First-principles data

According to B3LYP, zinc-blende AlP has a static εr of 9.3. In the lab, it shows a static permittivity of 9.8 (zincblende).
At the r²SCAN0 level, BaV₂O₆·H₂O (P2₁2₁2₁, #19) shows a heat of formation of -2.43 eV per atom.
At the PBE+D3 level, CaGa₂O₄ (calcium gallium oxide) (Pna2₁, #33) shows an a of 10.381 Å, a cell parameter along the b axis of 7.740 Å and a cell parameter along the c axis of 9.177 Å. Experimentally, CaGa2O4 (Pna21) has a = 10.189, b = 7.725, c = 9.032 Å (diffraction, on the paper's own axes).
At the vdW-DF-cx level, Ba3MgTa2O9 (P-3m1) shows a volume per atom of 13.6 A^3/atom. In experiments on it, the volume is 13.65 Å³/atom (diffraction).
At the OFR2 level, B2 CoAl shows a volume per atom of 11.2 A^3/atom.
According to revPBE, zircon-type ScPO₄ has a highest Γ phonon frequency (with NAC) of 1136 cm^-1.
At the vdW-DF3-opt2 level, cubic perovskite BaTiO₃ shows a G (polycrystalline average) of 115 GPa, an orientation-averaged Young's modulus of 284 GPa, an isotropic Poisson's ratio of 0.230, an elastic stiffness c11 of 310 GPa, an elastic stiffness c12 of 108 GPa and an elastic stiffness c13 of 108 GPa. In experiments on it, the Young's modulus is 120 GPa (cubic, ceramic, above Tc), the C11 is 214 GPa (cubic) and the C12 is 140 GPa (cubic). In experiments on BaTiO3 (P4mm), the shear modulus is 38 GPa (ceramic, 298 K, about 99% dense, ultrasonic) and the Poisson's ratio is 0.31 (polycrystal).
According to optB86b-vdW, rutile TiO₂ has an elastic stiffness c33 of 486 GPa, an elastic stiffness c44 of 119 GPa and an elastic stiffness c66 of 225 GPa. When it is measured, the C33 is 479 GPa (rutile, single crystal), the C44 is 124 GPa and the C66 is 194.77 GPa (rutile, single crystal, 298 K).
According to r²SCAN+D3, Y5Pb3 (P63/mcm) has a magnetization M of 0.03 Bohr magnetons per atom.
At the PBEsol-1/2 level, LaVI5O16 (P21/c) (on the r2SCAN structure) shows a calculated VBM–CBM gap of 0.91 eV.
According to PBE, Fe2P-type Pt₂Ge (P6̄2m, #189) has a volume per atom of 15.9 A^3/atom.
At the revPBE+D3 level, antifluorite K₂O shows a volume per atom of 21.8 A^3/atom. When K2O (Fm-3m) is measured, the volume is 22.22 Å³/atom (diffraction).
At the PBE level, Co2FeSi (Fm-3m) shows a volume per atom of 11.1 A^3/atom.
According to PBE, SrMgF₄ (strontium magnesium fluoride) (P2₁, #4) has an a of 7.666 Å, a cell parameter along the b axis of 17.085 Å, a cell parameter along the c axis of 7.894 Å and a β angle of 104.85 deg.
According to PBE, catangasite (Ca₃Ga₃TaSi₂O₁₄) has an electronic dielectric constant of 3.50.
According to HSE06, Heusler Co₂FeGe (Fm3̄m, #225) has a volume per atom of 11.7 A^3/atom.
At the r²SCAN+D3 level, double perovskite Sr₂InNbO₆ (P2₁/c, #14) shows a volume per atom of 13.3 A^3/atom. Measurements on it find a volume of 13.36 Å³/atom (diffraction).
At the r2SCAN level, L21 Ru₂TiSn shows an a of 6.252 Å.
According to r²SCAN+D4, Sc₃CrO₆ (scandium chromium oxide) (R3̄, #148) (remark: without LO-TO splitting) has a highest-frequency Γ mode without LO–TO splitting of 703 cm^-1.
According to LAK, Th3P4-type La₃Se₄ has a magnetization M of 0.10 Bohr magnetons per atom.
According to r²SCAN-L, B1 HfC has an a of 4.651 Å. Experiment gives it a = 4.64 Å (powder, X-ray diffraction).
According to BLYP, BaMn₂As₂ (barium manganese arsenide) (I4/mmm, #139) has a volume per atom of 24.0 A^3/atom.
At the PBEsol level, D03 Fe₃Ga shows an elastic stiffness c33 of 238 GPa, an elastic stiffness c44 of 154 GPa and an elastic stiffness c66 of 154 GPa.
According to r²SCAN+D4, Heusler Mn2VAl (Fm-3m) has a magnetization M of 1.04 Bohr magnetons per atom. Experiment gives it a saturation moment per atom of 0.455 μB (L2_1).